Simulation summary

Within MACE-MPA-0 (machine-learned potential), tetragonal BaTiO3 (P4mm) (+1% biaxial strain in the (100) plane) is found to have a total energy per atom referenced to zero strain of 1.379 meV/atom and a ⟨σ∥⟩ (tension positive) of 1.587 GPa.
NaLi₂Bi₃S₆ (#12) (ε_biax = +3% in the (010) plane) was studied in PBE, where its electron band mass equals 0.26 m0.
HfTiN₂ (#12) was studied in r2SCAN, where its mean bond length between the Ti site and its 6 nearest neighbours equals 2.197 Å.
Within LDA, a two-dimensional crystal of scandium sesquitelluride is found to have a direction-averaged hole mass mh (harmonic mean) of 0.144 m0.
GaAlO3 (R3c) was studied in PBE, where its formation energy equals -2.40 eV per atom.
CdZnTe2 (P3m1) was studied in PET-OMAD-S (machine-learned potential), where its bulk modulus equals 43 GPa.
Within r2SCAN, HfNb₇C₂N₆ (#25) (biaxially strained by -3.6% in the (100) plane, cell otherwise fixed) is found to have an average DOS within approximately ±0.4 eV of the Fermi level of 0.382 states/eV per atom, a total energy per atom referenced to zero strain of 80.04 meV/atom and a ⟨σ∥⟩ (tension positive) of -35.44 GPa.
Ag2Li2OI2 (I4/mmm) was studied in HSE06@PBE, where its calculated minimum direct energy gap equals 3.386 eV.
CaAl₂ZrO₆ (#155) was studied in SevenNet-l3i5 (machine-learned potential) (remark: without LO-TO splitting), where its maximum zone-center phonon frequency (no LO-TO splitting) equals 747 cm⁻¹.
tantalum(V) oxide (#55) (ε_biax = -1.2% in the (010) plane) was studied in LDA, where its maximum first-shell bond length around tantalum equals 2.022 Å and its out-of-plane strain normal to (010) equals 0.650 %.
Within MACE-MPA-0 (machine-learned potential), TaNbP₂ (#44) ([100] axis strained uniaxially by -0.5%) is found to have an average volume per atom of 15.5 Å3/atom.
TaNiGe₂ (#139) was studied in rev-vdW-DF2, where its average volume per atom equals 14.9 Å3/atom.
LaOBiS₂ (#129) was studied in PBE+D3(BJ), where its calculated band gap equals 0.88 eV. In the lab, it shows a band gap of 1.1 eV (layered BiS2-type, ceramic, 300 K, ultraviolet photoemission).
Within PBE0@PBE, GeSi2N4 (P21/m) (-3% biaxial strain in the (001) plane, other dimensions held) is found to have a calculated minimum direct energy gap of 6.433 eV.
Within PBEsol, CsRbAg₄I₆ (#38) ([010] axis strained uniaxially by +1.2%) is found to have an electron band mass of 0.26 m0.
TaNbS₅ (#38) (under 1.5 GPa pressure) was studied in optB88-vdW, where its average volume per atom equals 24.4 Å3/atom.
Within PBEsol, BST 50/50 (#99) ([110] axis strained uniaxially by -1.6%) is found to have a unit-cell parameter a of 3.910 Å, a lattice parameter c of 7.992 Å, a calculated density of 5.665 g/cm3, an average nearest-neighbour interatomic distance of 2.073 Å, a shortest Sr–X distance (X in the first shell) of 2.686 Å and a maximum first-shell bond length around strontium of 2.813 Å.
ScInN₂ (#156) was studied in PBEsol, where its electron band mass equals 0.54 m0.
Mg2PBr (R3m) (-2% biaxial strain in the (11-20) plane) was studied in GLLB-SC, where its electron band mass equals 0.28 m0.
ReO3-type tungstic oxide ([001] axis strained uniaxially by -4.5%) was studied in SevenNet-l3i5 (machine-learned potential) (remark: without LO-TO splitting), where its maximum zone-center phonon frequency (no LO-TO splitting) equals 816 cm⁻¹.
cubic perovskite strontium titanium oxide was studied in HSEsol, where its calculated band gap equals 3.22 eV. When it is measured, the band gap is 3.25 eV (perovskite, indirect).
Mg₆SnZnSe₈ (#12) was studied in PBE, where its unit-cell parameter a equals 13.66 Å, its cell parameter along the b axis equals 7.877 Å, its lattice parameter c equals 6.829 Å, its calculated density equals 4.612 g/cm3, its average nearest-neighbour interatomic distance equals 2.746 Å and its interaxial angle β in the conventional cell equals 109.5 °.
cobalt ferrite (#216) was studied in PBE, where its calculated density equals 5.301 g/cm3, its average nearest-neighbour interatomic distance equals 1.938 Å, its unit-cell parameter a equals 8.378 Å and its mean bond length between the Fe site and its 6 nearest neighbours equals 2.047 Å. Experimentally, CoFe2O4 (spinel, Fd-3m) has a density of 5.3 g/cm³.
zinc-blende GeC (F-43m) (+2% biaxial strain in the (001) plane) was studied in GFN1-xTB (tight binding), where its total energy per atom referenced to zero strain equals 8.653 meV/atom and its ⟨σ∥⟩ (tension positive) equals 5.470 GPa.